First-principles data

crystal & symmetry & system & theory & remark & result & expt. \\
\hline
nickel(II) tungstate & #13 & -0.75% [001] uniaxial strain & PBEsol+U & - & highest spin moment of any atom 1.790 μ_B & unstrained NiWO4 (P2/c): ordered moment = 2.25 μB (single crystal, for Ni, single-crystal neutron diffraction) \\
ScSbO4 & #65 & shear strain of +3.6% between the [001] and [010] directions & PBE & without LO-TO splitting & top zone-centre optical mode 731 1/cm & - \\
MnPtCuNi5 & #47 & - & r²SCAN & doubtful: it includes the strain energy of another functional's geometry & E_form -0.10 eV per atom & - \\
marcasite-type ruthenium diantimonide & - & - & PBE & - & maximum first-shell bond length around ruthenium 2.678 angstrom & - \\
ordered AlP0.75Sb0.25 & #38 & - & MACE-MPA-0 (machine-learned potential) & - & cell volume per atom 22.6 Å³ per atom & - \\
ordered Sn0.5Si0.5O2 & #51 & - & PBEsol & - & calculated band gap 2.12 eV & - \\
stannite-type Cu2FeGeS4 & - & -1.6% [001] uniaxial strain & PBE & not the ground state & density of states N(E) averaged over approximately EF ± 0.2 eV 0.232 states/eV per atom; electron spin polarization in an energy window around EF -50.89 %; highest spin moment of any atom 2.993 μ_B; E_strained − E_unstrained 0.853 meV/atom; uniaxial stress (tension positive) -0.914 GPa & unstrained Cu2FeGeS4 (I-42m): ordered moment = 3.5 μB (for Fe, 4.2 K, powder neutron diffraction) \\
fcc aluminum & - & at 12 GPa & SevenNet-l3i5 (machine-learned potential) & - & cell volume per atom 14.7 Å³ per atom & Al (Fm-3m) at ambient pressure: volume = 16.41 Å³/atom (diffraction) \\
SnZnO2 & #129 & - & LDA & - & cell volume per atom 14.2 Å³ per atom & - \\
TiSiC2 & #186 & -3% biaxial strain in (0001), no Poisson relaxation & PBE & - & calculated band gap 0.78 eV & - \\
HfTiGe2O8 & #119 & at the lattice parameters of HfSnGe2O8 & optB88-vdW & - & calculated lowest direct band-gap energy E_dir 2.644 eV & - \\
Ti3SnO8 & #71 & - & PBEsol & doubtful: two programs disagree under PBEsol & lowest optical phonon frequency at Γ (imaginary shown as negative) -59.16 1/cm & - \\
GdAlO3 & R-3c & +3% uniaxial strain along [1-100] & PBE & - & net magnetization 1.40 μ_B/atom & - \\
ordered Mo0.5W0.5N & #174 & - & SevenNet-l3i5 (machine-learned potential) & - & lowest optical phonon frequency at Γ (imaginary shown as negative) -123.2 1/cm & - \\
W2Zr2S5Se3 & #156 & - & vdW-DF-cx & - & density of states N(E) averaged over approximately EF ± 0.4 eV 0.222 states/eV per atom & - \\
Ta3RuC2 & #194 & - & MACE-MPA-0 (machine-learned potential) & - & polycrystalline shear modulus in the Voigt-Reuss-Hill approximation 124.5 GPa; isotropic Young's modulus in the Voigt–Reuss–Hill (VRH) scheme 320.8 GPa; elastic constant C11 435.7 GPa; elastic constant C12 169.2 GPa; elastic constant C13 171.4 GPa; elastic constant C33 385.7 GPa & - \\